1. LiTi3N4 [Cmmm]: r2SCAN bulk modulus 243 GPa
2. half-Heusler YNiBi [F-43m]: r2SCAN+rVV10 hole mass in the heaviest direction 0.28 mₑ, holes' distance to the next band at their edge 0.00 eV, electrons' least distance to the next band, among the states near their edge 2.07 eV, holes' least distance to the next band, among the states near their edge 0.00 eV, mean mass of the heavier carrier 0.62 mₑ [experiment: hole mass = 0.4 m_e (powder, 300 K, density-of-states mass from Seebeck and Hall data)]